DFT results

compound; symmetry; case; method; remark; result; expt.
SnGeSe2; R-3m; -; DFT-PBE; -; "a-axis length 4.135 Å; unit cell dimension c 20.35 Å; mass density 5.775 g/cm^3; mean nearest-neighbor separation 2.895 Å"; -
Cs2O; Pnma; -; DFT-HSE06; -; calculated energy gap 2.77 eV; Cs2O (R-3m): optical gap = 1.65 eV (an indirect edge, at 4.2 K, by optical absorption)
In3GaSe4; P3m1; -1% biaxial strain in the (0001) plane; HSE06@PBE; -; calculated lowest direct bandgap 1.156 eV; -
inverse perovskite Ba3PbO; Pm-3m; -1.6% biaxial strain in the (001) plane; B3LYP; -; calculated lowest direct bandgap 0.549 eV; -
wurtzite MgTe; -; -4.5% biaxial strain in the (0001) plane, other dimensions held; MACE-MPA-0+D3(BJ) (machine-learned potential); -; "strain-induced change in total energy 47.11 meV/atom; average in-plane normal stress (+ tensile, − compressive) -5.615 GPa"; -
PbO; Pmn2_1; +0.8% biaxial strain in the (010) plane; rev-vdW-DF2; -; volume 19.3 Å³/atom; unstrained PbO (P4/nmm): volume = 19.64 Å³/atom (diffraction)
Co3NiSi4; R3; +3% uniaxial strain along [1-100], other dimensions held; DFT-PBE; doubtful; strain-induced change in total energy 10.02 meV/atom; -
In2AlAs3; I-4m2; -; DFT (LDA); doubtful: it includes the strain energy of another functional's geometry; heat of formation -0.28 eV/atom; -